DFT results

formula & space group & case & measured & theory & remark & result \\
\hline
Ga$_{2}$AlSb$_{3}$ & Imm2 & - & - & DFT-PBEsol & - & unit-cell edge length a 4.343 Å; b 13.01 Å; c lattice constant 6.124 Å; density 5.102 g/cc; average nearest-neighbor distance 2.650 Å \\
BaSrZr$_{2}$O$_{6}$ & Fm$\bar{3}$m & - & - & LAK & - & calculated direct gap E$_{g}$,dir 3.994 eV \\
NbAlB$_{4}$ & Pmmm & (100) plane strained biaxially by +2.4% & - & PBE+SOC & - & calculated band-gap energy 0.00 eV \\
Sn$_{2}$Ge$_{2}$SeTe$_{3}$ & Cm & - & - & PET-OMat-S (machine-learned potential) & without LO-TO splitting & top zone-centre optical mode 170 cm^-1 \\
VZrS$_{2}$Se$_{2}$ & P3m1 & with the lattice vectors of HfZrS$_{2}$Se$_{2}$ & - & DFT-PBE & - & magnetic moment per atom 0.18 μB/atom \\
ScSbGe$_{2}$Te$_{2}$ & P4mm & (001) plane strained biaxially by -0.5% & - & DFT-PBE & doubtful & density of states within about 0.2 eV of the Fermi energy 0.470 states/eV per atom \\
Cs$_{3}$AuS & P6$_{3}$/mmc & - & - & DFT (r2SCAN) & - & unit-cell edge length a 8.321 Å; c lattice constant 8.553 Å; density 4.065 g/cc; average nearest-neighbor distance 3.437 Å \\
NiAgAl$_{3}$ & P3m1 & (0001) plane strained biaxially by +1.2% & - & r²SCAN+rVV10 & - & calculated band-gap energy 0.00 eV \\
CsCl-type ScRu & - & (111) plane strained biaxially by +1% & - & DFT-PBEsol & without LO-TO splitting & top zone-centre optical mode 223 cm^-1 \\
In$_{2}$Ga$_{3}$P$_{2}$As$_{3}$ & Cm & (010) plane strained biaxially by +1.5% & - & HSE06@PBE & - & calculated direct gap E$_{g}$,dir 0.933 eV \\
ZrSSe & - & two-dimensional structure & - & LDA (VWN) & - & calculated direct gap E$_{g}$,dir 1.154 eV \\
CoAs & Pnma & (001) plane strained biaxially by +3% & - & PW91 & - & magnetic moment per atom 0.06 μB/atom \\
Ga$_{2}$SeS & P6$_{3}$mc & (0001) plane strained biaxially by -0.5% & - & r²SCAN+D3(BJ) & - & (0001) out-of-plane strain 0.245 % \\
Ti$_{2}$IrPtSi$_{4}$ & Pm & (100) plane strained biaxially by +3% & - & SCAN & - & density of states within about 0.2 eV of the Fermi energy 0.500 states/eV per atom; energy difference ΔE with respect to the unstrained lattice 21.74 meV per atom; mean biaxial stress (tension positive) 8.299 GPa \\
tetragonal perovskite SrZrO$_{3}$ & - & uniaxial [001] strain of -1.6% & - & DFT-PBE & - & mean transverse normal strain 0.456 % \\
M'-type YTaO$_{4}$ & - & Pc starting geometry & formation enthalpy = -2067 kJ/mol, or -3.571 eV/atom (M' monoclinic, powder, 298 K, oxide melt solution calorimetry with literature oxide enthalpies) & RPBE & doubtful: it includes the strain energy of another functional's geometry & formation enthalpy -3.09 eV per atom \\
HfSn$_{3}$S$_{8}$ & P2/m & (001) plane strained biaxially by +0.5% & - & PET-OMAD-S+D3(BJ) (machine-learned potential) & - & energy difference ΔE with respect to the unstrained lattice 0.469 meV per atom; mean biaxial stress (tension positive) 0.719 GPa \\
VMoS$_{3}$Se & P3m1 & - & - & DFT (LDA) & - & density of states within about 0.2 eV of the Fermi energy 0.399 states/eV per atom; spin polarisation in the vicinity of the Fermi level -16.87 %; maximum local spin moment 0.583 μ_B \\
Pb$_{3}$Ge$_{2}$Si & P3m1 & - & - & DFT (LDA) & without LO-TO splitting & top zone-centre optical mode 307 cm^-1 \\
WMoSe4 & P-6m2 & - & - & rev-vdW-DF2 & - & V/N 20.9 Å³/atom \\
Hf$_{2}$TiVN$_{4}$ & P4mm & uniaxial [100] strain of -3.6% & - & DFT-PBEsol & - & density of states within about 0.2 eV of the Fermi energy 0.497 states/eV per atom; energy difference ΔE with respect to the unstrained lattice 18.72 meV per atom; σ (uniaxial, tension positive) -15.71 GPa \\
InAl3P2As2 & Pmm2 & +1.6% uniaxial strain along [100] & - & PBEsol+D3 & - & hole effective mass (harmonic mean over directions) 0.240 m_0 \\
Co$_{3}$RuSi$_{4}$ & R3 & - & - & DFT-PBEsol & - & magnetic moment per atom 0.10 μB/atom \\
SnWO$_{5}$ & Pmc2$_{1}$ & uniaxial [001] strain of -2% & - & HSE06@PBE & - & calculated direct gap E$_{g}$,dir 3.601 eV \\
VHfTa2Si2 & Amm2 & at 6 GPa & - & rSCAN & - & V/N 15.6 Å³/atom \\
BaAl$_{2}$ZrO$_{6}$ & P4/mmm & - & - & hybrid DFT (HSE06) & - & calculated band-gap energy 2.98 eV \\
In$_{3}$GaAs$_{3}$Bi & Amm2 & - & - & DFT (LDA) & - & isotropic shear modulus μ (Hill approximation) 22.81 GPa; polycrystalline Young's modulus (Hill) 59.88 GPa; Hill-averaged Poisson ratio 0.313; v$_{L}$ (polycrystal) 3.674 km/s; isotropic aggregate V$_{S}$ 1.918 km/s; Debye temperature Θ$_{D}$ from the average sound velocity 209.4 K \\
TaNb3S4Se4 & P3m1 & +2.4% biaxial strain in the (0001) plane & - & PBE+D3(BJ) & - & V/N 20.7 Å³/atom \\
GeSc$_{2}$Te$_{4}$ & F222 & - & - & PBE0 & - & calculated band-gap energy 1.42 eV \\
Si$_{4}$C$_{3}$Ge & P$\bar{4}$m2 & - & - & PBE+D3(BJ) & - & density of states within about 0.2 eV of the Fermi energy 0.173 states/eV per atom \\
BAlAs$_{2}$ & P$\bar{4}$m2 & - & - & GW (G0W0@PBE) & - & calculated band-gap energy 1.30 eV \\
Pd$_{5}$CoGe$_{3}$ & Amm2 & - & - & PET-OMat-S (machine-learned potential) & - & bulk elastic modulus 152 GPa \\